Computed values

1. MgHg2Te3 (Cmc21): GGA-PBEsol formation enthalpy -0.35 eV atom⁻¹
2. Sc4SeS3 (Cmmm, orthorhombic): r²SCAN formation enthalpy -2.04 eV atom⁻¹
3. W2AuAl (I4/mmm, tetragonal): MACE-MPA-0 (machine-learned potential) formation enthalpy 0.15 eV atom⁻¹
4. Hf2Co2Zn (Immm, orthorhombic): SOGGA formation enthalpy -0.39 eV atom⁻¹
5. Sc3NiGa3Ge2 (P-62m): MACE-MPA-0 (machine-learned potential) formation enthalpy -0.70 eV atom⁻¹
6. Ag2MgGeSe3Te (Cm, monoclinic): GGA-PBEsol formation enthalpy -0.35 eV atom⁻¹
7. Ga2Al2N3As (Cm, monoclinic): LDA (remark: doubtful: it includes the strain energy of another functional's geometry) formation enthalpy -0.68 eV atom⁻¹
8. Nb5Mn4Ru (P4/mmm, tetragonal): PET-OMat-S (machine-learned potential) formation enthalpy -0.15 eV atom⁻¹
9. Pd2In3 (P-3m1, trigonal): MACE-MPA-0 (machine-learned potential) formation enthalpy -0.48 eV atom⁻¹; vs measured: formation enthalpy = -285 kJ/mol (300 K, high-temperature direct drop calorimetry)
10. NbWAl6 (Cmmm): OFR2 (remark: doubtful: it includes the strain energy of another functional's geometry) formation enthalpy -0.29 eV atom⁻¹
11. Lu2N (P63mc): PET-OMat-S (machine-learned potential) formation enthalpy -1.16 eV atom⁻¹
12. PbSn2ZnS4 (Pmm2): GGA-PBEsol formation enthalpy -0.44 eV atom⁻¹